Calculated properties

We ran DFT-HSE06 on Rh4Ni (I4/m) (pressure: 5 GPa) and found that its atomic volume is 13 Å³ per atom. We ran optB86b-vdW on Ti2CuB2 (P4/mbm) and found that its atomic volume is 11 Å³ per atom. We ran DFT-PBEsol on CaMg2Au3 (P4/mmm) and found that its atomic volume is 19 Å³ per atom. We ran DFT-r2SCAN on LaAg2Al (Fm-3m) and found that its atomic volume is 22 Å³ per atom. We ran vdW-DF-cx on Mg3CdHgSeTe4 (Cm) and found that its atomic volume is 33 Å³ per atom. When InAlBSb3 (Cm) is calculated with PET-OMat-S (machine-learned potential), the atomic volume is 28 Å³ per atom. We ran DFT-r2SCAN on WB2 (R-3m) and found that its atomic volume is 9 Å³ per atom. As measured, WB2 (P6/mmm) has a volume of 8.03 Å³/atom (diffraction). We ran DFT-HSE06 on TaCuSe2 (P6_3mc) and found that its atomic volume is 19 Å³ per atom. When MgHgZn2Te4 (P-4m2) is calculated with DFT-HSE06, the atomic volume is 32 Å³ per atom. When β-Si3N4 (P6_3/m) (under uniaxial strain of -1.5% in the [11-20] direction) is calculated with GFN1-xTB (tight binding), the atomic volume is 11 Å³ per atom. Experiment gives unstrained Si3N4 (P63/m) a volume of 10.39 Å³/atom (150 K, diffraction). When TiNb5 (Cmmm) (pressure: 7.5 GPa) is calculated with DFT-r2SCAN, the atomic volume is 17 Å³ per atom. We ran r²SCAN+rVV10 on SrPb3O4 (I4mm) and found that its atomic volume is 19 Å³ per atom.